DFT results

| Crystal | Symmetry | Case | Theory | V/N [Å^3/atom] | observed |
|---|---|---|---|---|---|
| LiFeP | P4/nmm | under uniaxial strain of -1.5% in the [001] direction | PBEsol | 12.8 | - |
| cinnabar-type cadmium telluride | P3_121 | -0.75% equibiaxial strain in (0001) | MACE-MPA-0 (machine-learned potential) | 31.9 | unstrained CdTe (F-43m): volume = 34.01 Å³/atom (diffraction) |
| Ge2ZrTiO6 | I4mm | - | r²SCAN | 13.4 | - |
| La2PbSnO6 | R-3 | +2% equibiaxial strain in (0001) | LDA | 15.7 | - |
| SrAgPO4 | Cmcm | - | PBEsol | 13.9 | - |
| tetragonal SrC2 | I4/mmm | -1.5% uniaxial strain along [110] | PBE | 19.0 | unstrained SrC2 (I4/mmm): volume = 19.09 Å³/atom (diffraction) |
| MoVTe4 | P-6m2 | - | rev-vdW-DF2 | 25.2 | - |
| GeSiO4 | P2 | - | rigid-ion Morse (force field) | 14.4 | - |
| Fe2Co3Ni3 | Pmmm | +2.4% uniaxial strain along [100] | MEAM (force field) | 11.3 | - |
| orthorhombic nickel germanide | - | +2% equibiaxial strain in (001) | vdW-DF-C09 | 13.6 | unstrained NiGe (Pnma): volume = 13.40 Å³/atom (diffraction) |
| HgSiNP | P3m1 | -0.75% uniaxial strain along [11-20] | rSCAN | 17.2 | - |
| NiCoAl | F-43m | -1.5% biaxial strain in the (001) plane | PET-OMat-S (machine-learned potential) | 13.5 | - |
| AlIn3Sb2As2 | Cmm2 | at 3 gigapascals | PET-OMAD-S (machine-learned potential) | 28.3 | - |
| Ga8Te2Se5S | P3m1 | -1% uniaxial strain along [11-20] | PBE+D3(BJ) | 25.4 | - |
| SnGe | Imm2 | - | PBEsol | 28.6 | - |
| rock-salt cesium bromide | - | - | MACE-MPA-0 (machine-learned potential) | 49.4 | - |